{"compound": "AuCs2F4", "space_group": "No. 139", "system": "biaxial ε∥ = +1.2%, (001) plane", "method": "DFT-PBEsol", "perpendicular strain ε⊥ along the (001) normal [%]": -0.802}
{"compound": "calcium nitride fluoride", "space_group": "No. 164", "method": "PBE+D3(BJ)", "atomic volume [Å3/atom]": 15.7}
{"compound": "Au3CsSe2", "space_group": "No. 164", "system": "biaxial ε∥ = -0.75%, (10-10) plane", "method": "MACE-MPA-0+D3(BJ) (machine-learned potential)", "remark": "without LO-TO splitting", "maximum zone-center phonon frequency (no LO-TO splitting) [cm-1]": 234}
{"compound": "Ga4SeS3", "system": "nanosheet, uniaxially strained in-plane by +0.8%, normal to a shortest lattice vector", "method": "r²SCAN+D3(BJ)", "remark": "doubtful", "harmonic average of the effective mass of holes over crystal directions [m_e]": 2.692}
{"compound": "SnTiS4", "space_group": "No. 164", "system": "biaxial ε∥ = +1.6%, (0001) plane", "method": "GW (G0W0 from PBE)", "calculated minimum direct energy gap [eV]": 1.437}
{"compound": "Pt5Mo", "space_group": "No. 8", "method": "DFT (LDA)", "avg. NN distance at the Pt site (12 neighbors) [Å]": 2.758}
{"compound": "Mg2SSe", "space_group": "No. 166", "system": "+2.4% equibiaxial strain in (11-20), other strain components zero", "method": "mBJ", "harmonic average of the effective mass of holes over crystal directions [m_e]": 0.515}
{"compound": "AuO2F6", "space_group": "P-1", "method": "r²SCAN+D3(BJ)", "atomic volume [Å3/atom]": 12.5, "experiment": "volume = 13.27 Å³/atom (diffraction)"}
{"compound": "monoclinic gallium(III) oxide", "system": "biaxial ε∥ = +1.5%, (001) plane", "method": "revPBE", "calculated minimum direct energy gap [eV]": 2.173, "experiment": "unstrained Ga2O3 (β, C2/m): smallest direct gap = 4.9 eV (ARPES)"}
{"compound": "columbite titanium dioxide", "system": "biaxial ε∥ = -0.5%, (001) plane", "method": "HSEsol", "calculated minimum direct energy gap [eV]": 4.119, "experiment": "unstrained TiO2 (anatase, I41/amd): smallest direct gap = 3.98 eV (experiment quoted from earlier work)"}
{"compound": "CoNi4Cu5", "space_group": "P-6m2", "method": "AM05", "mean density of states in a window of roughly ±0.2 eV centred on EF [states/eV per atom]": 0.939, "spin polarization P close to the Fermi level [%]": -25.17, "largest single-site spin moment (m_max) [μB]": 1.564}
{"compound": "nitratine (sodium nitrate)", "system": "3 GPa", "method": "DFT-PBE", "a-axis length [Å]": 5.076, "c-axis lattice parameter [Å]": 16.05, "theoretical density [g/cc]": 2.365, "mean nearest-neighbor separation [Å]": 1.483, "shortest bond length from N to its first coordination sphere [Å]": 1.265, "distance from nitrogen to the furthest atom in its first coordination sphere [Å]": 1.265, "experiment": "NaNO3 (R-3c) at ambient pressure: density = 2.26 g/cm³ (293 to 298 K); NaNO3 (soda niter (calcite type), R-3c) at ambient pressure: a = 5.07, c = 16.829 Å (298 K, X-ray diffraction)"}
{"compound": "GaAl3O6", "space_group": "Cm", "method": "PET-MAD-S 1.6 (machine-learned potential)", "atomic volume [Å3/atom]": 9.7}
{"compound": "BiLiI4", "space_group": "No. 74", "method": "DFT-PBE", "atomic volume [Å3/atom]": 40.8}
{"compound": "ZnHgS2", "space_group": "No. 156", "method": "DFT-r2SCAN", "calculated E_gap [eV]": 0.80}
{"compound": "ZrHfBa2O6", "space_group": "No. 225", "method": "revPBE", "remark": "doubtful: it includes the strain energy of another functional's geometry", "formation enthalpy [eV per atom]": -3.11}